Simulation summary

## scandium yttrium nitride ScYN₂ (P4/mmm)
PET-MAD-S 1.6 (machine-learned potential) results
E_form: -2.0 eV atom⁻¹

## ScBN₂ (P3m1)
PBE results
E_form: -0.7 eV atom⁻¹

## In₂AlP₂As (P3m1)
optB88-vdW results
E_form: -0.3 eV atom⁻¹

## BePb₃S₃Se (R3m)
PBEsol results
E_form: -0.4 eV atom⁻¹

## Zn₂BVAs₄ (I-4)
PBEsol results
E_form: 0.1 eV atom⁻¹

## InSn4 (Ccce)
LDA results
E_form: 0.1 eV atom⁻¹

## HgMnS2 (Cm)
PET-OMat-S (machine-learned potential) results
remark: doubtful
E_form: -0.3 eV atom⁻¹

## indium gallium antimonide InGaSb₂ (F-43m)
SevenNet-0 (machine-learned potential) results
E_form: -0.1 eV atom⁻¹

## GaSc4N5 (I4/m)
PET-MAD-S 1.6 (machine-learned potential) results
E_form: -1.8 eV atom⁻¹

## Ag₂HBr (P4/nmm)
PET-MAD-S 1.6 (machine-learned potential) results
remark: doubtful: it relaxed to a cell whose proportions differ from the given one's by over 8%
E_form: -0.1 eV atom⁻¹

## Pb₂SiGe₃ (P3m1)
PET-OMat-S (machine-learned potential) results
E_form: 0.3 eV atom⁻¹

## barium strontium vanadium oxide BaSrV₂O₆ (P4/mmm)
PBEsol results
E_form: -2.8 eV atom⁻¹

## Cd₄SnS₃Te₂ (I4mm)
r2SCAN+SOC results
remark: doubtful: it includes the strain energy of another functional's geometry
E_form: -0.5 eV atom⁻¹

## mercury lead selenide HgPbSe₂ (P3m1)
PBE results
E_form: -0.3 eV atom⁻¹

## thallium hafnium tin fluoride Tl₄HfSnF₁₂ (P-3m1)
r2SCAN+rVV10 results
E_form: -2.8 eV atom⁻¹

## 1T-NiTe₂
rev-vdW-DF2 results
E_form: -0.2 eV atom⁻¹
expt.: formation enthalpy = -21 kcal/mol (298 K)

## H₂InFeO₄ (Pm)
LDA results
E_form: -1.5 eV atom⁻¹

## La3FeAl2O9 (P4/mmm)
PBEsol results
E_form: -3.1 eV atom⁻¹

## Sn₃Si₂C₃ (P3m1)
rev-vdW-DF2 results
remark: doubtful: it includes the strain energy of another functional's geometry
E_form: 0.6 eV atom⁻¹

## hafnium zirconium oxide HfZrO₄ (P2₁)
MACE-MPA-0 (machine-learned potential) results
E_form: -3.6 eV atom⁻¹

## intermetallic Ti₂MnFe (P4/mmm)
r2SCAN results
remark: doubtful: it includes the strain energy of another functional's geometry
E_form: -0.2 eV atom⁻¹

## Li₃PO₄ (Pnma)
PBEsol results
E_form: -2.5 eV atom⁻¹
expt.: Li3PO4 (Pmn21): formation enthalpy = -2096 kJ/mol (powder, 298.15 K, evaluated thermochemical data)

## titanium tantalum carbide TiTa₅C₆ (P-3m1)
PBE results
remark: doubtful: it includes the strain energy of another functional's geometry
E_form: -0.7 eV atom⁻¹

## TaSbS₅ (I4mm)
LDA results
remark: doubtful: it includes the strain energy of another functional's geometry
E_form: -0.2 eV atom⁻¹

## LuVCd (I4mm)
r2SCAN results
remark: not the ground state; doubtful: it includes the strain energy of another functional's geometry
E_form: 0.0 eV atom⁻¹

## molybdenum niobium nitride MoNb₂N₃ (P-62m)
PBE results
E_form: -0.8 eV atom⁻¹

## Ti₄CN₂ (I4/mmm)
PBEsol results
E_form: -1.4 eV atom⁻¹

## TiSi₂C₃ (P3m1)
optB88-vdW results
remark: doubtful: it includes the strain energy of another functional's geometry
E_form: 0.4 eV atom⁻¹

## lithium manganese nitride Li₂MnN₂ (P-3m1)
PBEsol results
E_form: -0.5 eV atom⁻¹

## titanium tin selenide TiSnSe₄, two-dimensional structure
r2SCAN results
remark: doubtful: it includes the strain energy of another functional's geometry
E_form: -0.8 eV atom⁻¹

## magnesium hafnium titanium oxide Mg₂HfTiO₆ (I4mm)
RPBE results
remark: doubtful: it includes the strain energy of another functional's geometry
E_form: -2.7 eV atom⁻¹

## scandium niobium germanide ScNbGe₂ (Amm2)
PBEsol results
E_form: -0.5 eV atom⁻¹